DFT results

Formula  Symmetry  Case  Functional  Result  lab value
FeAu<sub>2</sub>In  Pmmm, #47  -  PBEsol  net spin moment 0.00 μ_B/atom  -
Ag<sub>2</sub>CoGeSe<sub>4</sub>  Pmn2<sub>1</sub>, #31  spins 90° spiral  HSE06  largest local spin magnetic moment μ<sub>spin</sub> 2.393 μB  -
Au<sub>3</sub>Cu  Pmmn, #59  -0.8% biaxial strain in the (001) plane  EAM (force field)  mean atomic volume 15.2 Å³ per atom  unstrained Au3Cu (Pm-3m): volume 15.76 Å³/atom (diffraction)
hcp aluminum  -  +0.8% uniaxial strain along [0001]  HSE12s  D(E) averaged from about 0.2 eV below to about 0.2 eV above E<sub>F</sub> 0.364 states/eV per atom; average Fermi velocity 16.66 10⁵ m/s  -